Calculated properties

PBE+U run on CoSiO3 in R-3, #148 finished: cell volume per atom = 9.2 Å^3/atom [measured: CoSiO3 (Pbca): volume = 10.62 Å³/atom (diffraction)]
DFT (LDA) run on Sn3S5Se in P3m1, #156, external pressure of 0.5 GPa finished: conduction-band effective mass = 0.30 mₑ
DFT (PBEsol) run on HfVCd intermetallic in I4mm, #107 finished: ρ_calc = 10.53 g/cm3, mean nearest-neighbour (NN) spacing = 2.857 Å, a-axis lattice constant = 2.857 Å, c-axis length = 13.20 Å, avg. NN distance at the Hf site (12 neighbors) = 2.963 Å
DFT (LDA) run on ordered HgSe0.5Te0.5 in P3m1, #156 finished: cell volume per atom = 30.6 Å^3/atom
bond-order (force field) run on gallium arsenide GaAs, uniaxial strain ∥ [110]: +3% (remark: without LO-TO splitting) finished: maximum zone-center phonon frequency (no LO-TO splitting) = 301 cm⁻¹ [measured: unstrained GaAs (F-43m): highest zone-centre phonon = 269.1 cm⁻¹ (polycrystal, 295 K, micro-Raman)]
HSEsol run on alpha-MnS, external pressure of 12 GPa (remark: not the ground state) finished: net magnetic moment μ = 2.38 Bohr magnetons per atom
DFT (PBEsol) run on ordered GaAs0.25Sb0.75 in Amm2, #38 finished: E_f = -0.14 eV atom⁻¹
PBE+U run on TiGe2O6 in C222, #21 finished: cell volume per atom = 18.2 Å^3/atom
DFT (PBE) run on ordered Hf0.25Zr0.75O2 in Pmm2, #25, +4.5% shear deformation between [100] and [010] finished: elastic strain energy = 11.39 meV atom⁻¹, σ_shear = 7.052 GPa
vdW-DF-cx run on sodium lanthanum lead oxide NaLaPb2O6 in Amm2, #38 (remark: doubtful) finished: DOS within ~0.2 eV of E_F = 0.071 states/eV per atom
DFT (PBEsol) run on Co2Pd in P-3m1, -3% biaxial strain in the (0001) plane (remark: without LO-TO splitting) finished: maximum zone-center phonon frequency (no LO-TO splitting) = 298 cm⁻¹
PET-OMAD-S (machine-learned potential) run on scandium indium gallium nitride Sc3InGa2N6 in C2/c, #15 finished: shear sound speed (polycrystalline) = 4.307 km/s, Debye temperature derived from elastic moduli = 644.6 K
DFT (PBEsol) run on cesium palladium iodide Cs2PdI6 in I4/mmm, #139, (001) biaxial strain, ε = +1% (remark: without LO-TO splitting) finished: maximum zone-center phonon frequency (no LO-TO splitting) = 209 cm⁻¹
MACE-MPA-0+D3(BJ) (machine-learned potential) run on CsLiTaNbO6 in R3m, #160 (remark: without LO-TO splitting) finished: maximum zone-center phonon frequency (no LO-TO splitting) = 854 cm⁻¹
PBE+U run on ScSbCo2O6 in R3, #146 finished: cell volume per atom = 11.4 Å^3/atom
PET-OMat-S (machine-learned potential) run on FeRu intermetallic in Pm-3m, #221 (remark: not the ground state) finished: cell volume per atom = 13.0 Å^3/atom